DFT results

When tetragonal Al1 Mn3 Ta2 in No. 123 is calculated with GGA-PBEsol, the magnetic moment is 0.28 μB/atom.
We ran GGA-PBEsol on tetragonal Au2 Ti1 in No. 139 (+1.2% [100]/[001] shear strain) and found that its density of states within about 0.2 eV of the Fermi energy is 0.618 states/eV per atom, its average band velocity magnitude at EF is 2.034 10⁵ m/s, its spin polarization ratio near the Fermi energy is 30.43 %, its largest local magnetic moment (spin contribution) is 0.226 μB, its energy relative to the unstrained structure is 0.595 meV/atom and its shear stress τ is 0.968 GPa.
We ran r2SCAN meta-GGA on B5Al3PSb7 in Pmm2 and found that its V/N is 21.2 Å^3/atom.
We ran HSE06 hybrid DFT on orthorhombic Ag13 In3 in No. 38 and found that its enthalpy of formation is -0.05 eV atom⁻¹.
When tetragonal mercurous iodide in No. 139 (pressure: 1 GPa) is calculated with HSE06+D3, the lattice constant a is 4.862 angstrom, the unit cell dimension c is 11.68 angstrom, the D_calc is 7.880 g/cc, the nearest-neighbor distance averaged over all atoms is 2.685 angstrom, the minimum first-shell distance around Hg is 2.621 angstrom and the largest Hg–ligand distance in the first coordination shell is 2.750 angstrom. In the lab, HgI (tetragonal, I4/mmm) at ambient pressure shows a = 4.92, c = 11.61 Å and a density of 7.7 g/cm³ (X-ray density).
When cubic CaVO3 in No. 221 is calculated with r2SCAN meta-GGA, the magnetic moment is 0.20 μB/atom.
We ran LAK on trigonal Ga1 O3 Si1 in No. 162 (+0.75% [1-100]/[0001] shear strain) (remark: doubtful: the cell may not be fully relaxed) and found that its direction-averaged hole mass mh (harmonic mean) is 0.616 mₑ, its energy relative to the unstrained structure is 0.040 meV/atom and its shear stress τ is 0.014 GPa.
We ran r2SCAN meta-GGA on tetragonal Hg1 Ir1 Li2 in No. 139 (remark: doubtful) and found that its average band velocity magnitude at EF is 6.660 10⁵ m/s.
We ran SevenNet-0 (machine-learned potential) on trigonal sodium hexafluoroiridate(IV) in No. 162 (pressure: 10 GPa) (remark: doubtful: it relaxed to a cell whose proportions differ from the given one's by over 8%) and found that its V/N is 11.7 Å^3/atom.
We ran r2SCAN meta-GGA on hanawaltite (Hg7O3Cl2) (ε_biax = +2% in the (001) plane) and found that its V/N is 22.9 Å^3/atom. In experiments on unstrained Hg7O3Cl2 (Pbcm), the volume is 22.09 Å³/atom (diffraction).
When tetragonal Fe2 Na1 Sb2 in No. 139 (under uniaxial strain of -0.8% in the [100] direction) is calculated with GGA-PBEsol, the density of states within about 0.2 eV of the Fermi energy is 0.496 states/eV per atom, the spin polarization ratio near the Fermi energy is 3.98 %, the largest local magnetic moment (spin contribution) is 2.059 μB, the energy relative to the unstrained structure is 0.080 meV/atom and the tension-positive uniaxial stress is -0.130 GPa.
We ran PBEsol+DMFT on orthorhombic Cr1 Cu5 in No. 65 and found that its largest long-lived d-shell local moment in the paramagnetic state is 4.015 μB and its largest instantaneous d-shell magnetic moment is 4.144 μB.